Simulation summary

An Al-for-Cd substitution in a sheet of CdI2 (in-plane strain εxx = εyy = +2.25%, 25% Al) was studied in r2SCAN meta-GGA (remark: doubtful), where its net μ_spin per cell equals 1 μB.
Within PBE+D3(BJ), a sheet of ZrAsBr [P3m1] (3 layers) (remark: doubtful) is found to have an ionization potential of 4.0 eV.
A free-standing 2D crystal of PbF4 [I4/mmm] (1 ML) was studied in HSE06@PBE, where its calculated Eg equals 4.5 eV.
Neutral antisite S on the Se sublattice in Ga2SeS [P-6m2] (relative to the pure elements, supercell of 32 atoms) was studied in DFT-LDA (remark: doubtful: it includes the strain energy of another functional's geometry), where its formation energy equals -0.3 eV.
Within DFT-LDA, neutral antisite Co on the Pd sublattice in Co3PdSi4 [R3] (32-atom supercell) is found to have a N(E) within ~0.4 eV of EF of 0.334 states/eV per atom.
Within HSE06@PBE, a (11-20)-oriented MgZnO2 surface [R3m] (6.5 Å thin film) is found to have a calculated Eg (direct) of 3.883 eV. In the lab, MgZnO2 (alloy, P63mc) shows a band gap of 4.5 eV (film).
Within r2SCAN meta-GGA, the (10-10) surface of nickeline (NiAs) [P63/mmc] (9.4 Å film) is found to have a N(E) within ~0.2 eV of EF of 0.685 states/eV per atom.
Within PBE+D3(BJ), the (10-10) surface of wurtzite BP [P63mc] (8.3 Å film) is found to have an ionization potential of 5.1 eV.
WTiO4 [Imm2] was studied in DFT (PBE), where its N(E) within ~0.2 eV of EF equals 0.401 states/eV per atom, its spin polarization P close to the Fermi level equals 33.94 % and its maximum site-projected spin moment equals 0.830 μB.
HfZrS2Se2 [C2] was studied in DFT (PBE) (remark: doubtful: it includes the strain energy of another functional's geometry), where its formation energy equals -1.1 eV atom⁻¹.
a (100)-oriented PtNiAl2 surface [Pmn2_1] (6.2 Å thin film) was studied in PBE+rVV10L (remark: doubtful: it includes the strain energy of another functional's geometry), where its surface energy γ equals 1.9 J m-2.
Neutral H in an interstitial position in Ge [P-3m1] (biaxially strained by -2% in the (0001) plane, supercell of 36 atoms, pure-element chemical potentials) was studied in DFT (PBE) (remark: doubtful), where its formation energy equals 1.4 eV.
Ni substituting for Ga in Ga2AlAs3 [I-4m2] (1 in 10) was studied in DFT (PBE), where its ΔE_sub equals 1.8 eV.
Within DFT-LDA, WMoS3Te [P3m1] is found to have a calculated widest gap in the density of states around EF of 0.515 eV and a calculated ε(lowest unoccupied) − ε(highest occupied) of 0.515 eV.
InGaSeTe [P3m1] was studied in PBE+D3(BJ) (remark: without LO-TO splitting), where its maximum zone-center phonon frequency (no LO-TO splitting) equals 251 cm^-1.
Within DFT (PBEsol), a (100)-oriented MgHg4S5 surface [I-4m2] (6.2 Å thin film) is found to have an average nearest-neighbour interatomic distance of 2.470 Å, a z_max − z_min of the slab's atomic positions of 4.551 Å and a minimum nearest-neighbour distance of 2.379 Å.
A neutral Hg-on-Zn antisite (site 1 of 3) in MgHgZn3S5 [Cm] (30-atom cell) was studied in DFT (PBEsol), where its average outward movement of the atoms coordinating the defect site equals 0.176 Å and its largest displacement of a host atom equals 0.186 Å.
a (010)-oriented AuCuIn8 surface [C222] (11.9 Å thin film) was studied in DFT (PBEsol) (remark: doubtful), where its N(E) within ~0.2 eV of EF equals 0.483 states/eV per atom.
a (110)-oriented GaP surface (15.4 Å thin film) was studied in DFT (PBEsol), where its conduction band minimum below the vacuum level equals 4.3 eV. Experimentally, it has an electron affinity of 3.74 eV ((110) face, photoemission ionisation energy less the band gap).
Within optB88-vdW, Bi substituting for S (next to 1 Nb and 2 W) in a sheet of NbW2S6 (1 in 30) (remark: doubtful: it includes the strain energy of another functional's geometry) is found to have a ΔE_sub of 2.8 eV.
The neutral Cl vacancy in KCl (supercell of 32 atoms, under chlorine-rich conditions) was studied in DFT (PBE), where its formation energy equals 4.5 eV.
Within PET-OMat-S (machine-learned potential), PbSnSSe [R3m] is found to have an atomic volume of 28 Å³/atom.
Pb substituting for B (site 3 of 5) in GaB5P3As3 [P3m1] (1 in 15) was studied in LAK (remark: doubtful: it includes the strain energy of another functional's geometry), where its ΔE_sub equals 3.7 eV.
Within DFT (PBEsol), a (10-10)-oriented 4H-SiC surface (H-terminated 5.3 Å slab) is found to have a centre-to-centre vertical distance between the film's highest and lowest atoms other than hydrogen of 4.410 Å and a minimum interatomic distance excluding H atoms of 1.875 Å.
The (100) surface of PtPdGeSi [Pmn21] (7.2 Å film) was studied in DFT (PBE), where its N(E) within ~0.2 eV of EF equals 0.446 states/eV per atom.
The neutral C vacancy (site 2 of 4) in VSi3C4 [P3m1] (relative to the pure elements, supercell of 32 atoms) was studied in MACE-MPA-0 (machine-learned potential), where its formation energy equals 1.8 eV.
Within PET-MAD-S 1.6+D3(BJ) (machine-learned potential), MgZn4S4Se [R3m] is found to have a Hill-averaged shear modulus GH of 28.10 GPa, a Young's modulus (Voigt–Reuss–Hill average) of 74.39 GPa, a single-crystal elastic constant C11 of 111.4 GPa, a single-crystal elastic constant C12 of 52.91 GPa, a single-crystal elastic constant C13 of 43.60 GPa and a single-crystal elastic constant C33 of 130.7 GPa.
A S-for-Br substitution in a sheet of Ca2CuO2Br2 (1 of 8 replaced) was studied in r²SCAN+SOC, where its N(E) within ~0.4 eV of EF equals 0.164 states/eV per atom.
The (11-20) surface of ScTlSe2 [R-3m] (7.8 Å film) was studied in HSEsol, where its ionization potential equals 5.2 eV.
a (010)-oriented MgSiP2 surface [Pna2_1] (4.0 Å thin film) was studied in DFT (PBEsol), where its ionization potential equals 5.9 eV.
a (11-20)-oriented PdNi surface [R-3m] (5.4 Å thin film) was studied in DFT (PBEsol) (remark: doubtful: it includes the strain energy of another functional's geometry), where its surface energy γ equals 2.1 J m-2.
In3Al3P2Sb4 [P3m1] was studied in DFT-LDA (remark: doubtful: it includes the strain energy of another functional's geometry), where its formation energy equals -0.1 eV atom⁻¹.